{"compound": "Mo2W3", "space_group": "Fmmm, #69", "system": "uniaxial [001] strain of -1.5%", "method": "EAM (force field)", "volume per atom [A^3/atom]": 15.8}
{"compound": "RuPd", "space_group": "P-3m1, #164", "method": "PBEsol", "volume per atom [A^3/atom]": 13.9}
{"compound": "Y2OsPt3Si4", "space_group": "P-4m2", "method": "SevenNet-l3i5 (machine-learned potential)", "volume per atom [A^3/atom]": 17.2}
{"compound": "PbLa2I2", "space_group": "R-3m, #166", "system": "+1% (001) biaxial strain", "method": "PET-OMat-S+D3(BJ) (machine-learned potential)", "volume per atom [A^3/atom]": 39.8}
{"compound": "Pd3Ni13", "space_group": "P-6m2", "system": "at 10 GPa", "method": "PET-OMat-S (machine-learned potential)", "volume per atom [A^3/atom]": 11.2}
{"compound": "Mg2SiO4", "space_group": "P-3m1", "system": "-0.75% uniaxial strain along [1-100]", "experiment": "unstrained Mg2SiO4 (Pnma): volume 10.37 Å³/atom (diffraction)", "method": "rigid-ion Morse (force field)", "volume per atom [A^3/atom]": 10.7}
{"compound": "HfTiV2Ge2", "space_group": "Cmcm", "method": "PBEsol", "volume per atom [A^3/atom]": 15.4}
{"compound": "CuCo3Mo3", "space_group": "R3m, #160", "method": "SevenNet-0 (machine-learned potential)", "volume per atom [A^3/atom]": 13.4}
{"compound": "Sc2Ca6O", "space_group": "Fm-3m, #225", "method": "HSE06", "volume per atom [A^3/atom]": 31.4}
{"compound": "KNp2S6", "space_group": "Immm", "method": "PBEsol", "volume per atom [A^3/atom]": 22.7}
{"compound": "W3ZrS8", "space_group": "P-6m2", "method": "r2SCAN+D3(BJ)", "volume per atom [A^3/atom]": 18.9}
{"compound": "As10Te3", "space_group": "R-3m", "method": "rev-vdW-DF2", "volume per atom [A^3/atom]": 24.0}
{"compound": "Ir2Nb5Zr", "space_group": "P-4m2, #115", "method": "r2SCAN", "volume per atom [A^3/atom]": 17.4}
{"compound": "ZrTaGaC", "space_group": "P-3m1", "system": "P-3m1 order with 17% unlike pairs", "method": "r2SCAN", "volume per atom [A^3/atom]": 15.5}
{"compound": "A-type Y2O3", "system": "uniaxial [11-20] strain of -1%", "experiment": "unstrained Y2O3 (Ia-3): volume 14.87 Å³/atom (diffraction)", "method": "PBEsol", "volume per atom [A^3/atom]": 13.2}
{"compound": "CeS2", "space_group": "P4/nmm, #129", "experiment": "CeS2 (Pnma): volume 22.42 Å³/atom (diffraction)", "method": "r2SCAN", "volume per atom [A^3/atom]": 21.3}